First-principles data

rev-vdW-DF2 run on MgIn2 (#189) (remark: doubtful) finished: D(E) averaged from about 0.2 eV below to about 0.2 eV above E_F = 0.461 states/eV per atom
GGA-PBEsol run on ScAl4As5 (#82) finished: ΔH_f = -0.48 eV per atom
GGA-PBEsol run on IrCu3 (P-6m2) finished: volume per atom = 12.3 A^3/atom
HSE run on La2SnSe (#166) finished: D(E) averaged from about 0.2 eV below to about 0.2 eV above E_F = 0.315 states/eV per atom, mean magnitude of the group velocity on the Fermi surface = 4.415 10⁵ m/s
DFT-LDA run on LuH2O2Cl (#11) finished: volume per atom = 10.7 A^3/atom [measured: volume = 11.46 Å³/atom (140 K, diffraction)]
M06-SX run on VRu2Zn (#123) finished: calculated band gap = 0.00 eV
SevenNet-0 (machine-learned potential) run on ordered LaIn0.5Ga0.5 (#225) finished: bulk modulus = 49 GPa
PET-OMat-S (machine-learned potential) run on NiYScSiO6 (R3) finished: bulk modulus = 163 GPa
r²SCAN+D3(BJ) run on ordered GaSbTe2.5Se0.5 (#8), on the lattice of Ga2Al2Te5Se (remark: without LO-TO splitting) finished: top zone-centre optical mode = 265 cm-1
GGA-PBEsol run on K2Li4PSb (Pmm2) finished: ΔH_f = -0.55 eV per atom
GGA-PBEsol run on BaCdTe2 (I-4m2) finished: Θ_D (elastic) = 166.9 K
r²SCAN run on BiSb3O8 (#5), +3% biaxial strain in the (001) plane finished: calculated band gap = 2.84 eV
rev-vdW-DF2 run on K2TaSCl5 (#107) (remark: doubtful) finished: hole effective mass (harmonic mean over directions) = 1.434 mₑ
GGA-PBEsol run on CsNaPdH2 (#107), -1.5% biaxial strain in the (001) plane finished: wavenumber of the lowest-lying optical phonon at the Brillouin zone centre (negative if imaginary) = 21.85 cm-1
GGA-PBEsol run on CuAgZnSnS4 (I-4) finished: volume per atom = 20.8 A^3/atom
HISS run on La2W4PbSiGe2C2 (I4mm) finished: D(E) averaged from about 0.4 eV below to about 0.4 eV above E_F = 0.284 states/eV per atom, formation energy referenced to the I4mm phases of La2W4SiGe3C2 and La2W4Pb3SiC2 = -1.939 meV atom⁻¹